Simulation summary

[r²SCAN] AuCuSn2 in P312: E_form = -0.05 eV per atom
[LDA] Zr2HfN3 in P-3m1, trigonal: N(E) within ~0.2 eV of EF = 0.297 states/eV per atom
[r²SCAN] NbTaLi2O6 (11-20) surface in R-3, rhombohedral, film thickness 5.2 Å: surface energy per unit area = 1.00 J/m²
[PBEsol] W2B (101) surface in I4/mcm, tetragonal, film thickness 9.0 Å: N(E) within ~0.2 eV of EF = 0.568 states/eV per atom
[PBEsol] rh-In2O3 (0001) surface, film thickness 9.7 Å: electron affinity χ = 5.17 eV; vs experiment: In2O3 (Ia-3): electron affinity = 4.5 eV
[PBE] LiGeSi (11-20) surface in R3m, rhombohedral, film thickness 9.7 Å: average nearest-neighbor distance = 2.507 Å, slab thickness between the outermost nuclei = 8.250 Å, shortest interatomic contact = 2.368 Å
[PBE] ordered In0.5Al0.5N in P3m1, trigonal: calculated widest gap in the density of states around EF = 0.600 eV, calculated occupied-unoccupied gap = 0.600 eV; vs experiment: In0.5Al0.5N (alloy, wurtzite, P63mc): optical gap = 2.56 eV (film, sputtered on sapphire, degenerate n-type 10^20-10^21 cm-3, Burstein-Moss shifted)
[PBE] FeCo (11-20) surface in R-3m, rhombohedral, film thickness 5.1 Å: average nearest-neighbor distance = 2.422 Å, slab thickness between the outermost nuclei = 3.768 Å, shortest interatomic contact = 2.403 Å
[r²SCAN] TiO2-II: cell parameter a = 4.549 Å, b-axis lattice constant = 5.516 Å, unit-cell parameter c = 4.910 Å, calculated density = 4.306 g/cm^3, average nearest-neighbor distance = 1.881 Å, shortest interatomic contact = 1.881 Å; vs experiment: a = 4.531, b = 5.501, c = 4.906 Å (powder, on the paper's own axes), density = 4.329 g/cm³ (TiO2 II (α-PbO2 type))
[r²SCAN] Ag, slab cut parallel to the (111) plane, about 10 Å thick, with gold in place of the outermost silver (remark: doubtful): work function φ = 5.06 eV
[PET-OMat-S (machine-learned potential)] Ru4Te5Se3 in R3: vt (polycrystal) = 2.953 km s⁻¹, Debye characteristic temperature from elastic data = 354.8 K
[HSE06@PBE] orthorhombic GeSe, free-standing 2D crystal, 1-layer-thick film: electron affinity χ = 3.14 eV; vs experiment: GeSe (Pnma): electron affinity = 4.27 eV (ionisation energy less the band gap)
[LDA] alpha-MoSi2 in I4/mmm, (110) surface, 6.8 Å film: DOS(EF) = 0.549 states/eV per atom
[optB88-vdW] delta-Ni2Si: N(E) within ~0.4 eV of EF = 0.411 states/eV per atom
[LDA] ZrAs2 (010) surface in Pnma, orthorhombic, film thickness 7.3 Å: surface energy per unit area = 1.54 J/m²
[PET-OMat-S (machine-learned potential)] ordered BaSi1.75Ge0.25 in C2, monoclinic: bulk modulus B0 = 46 GPa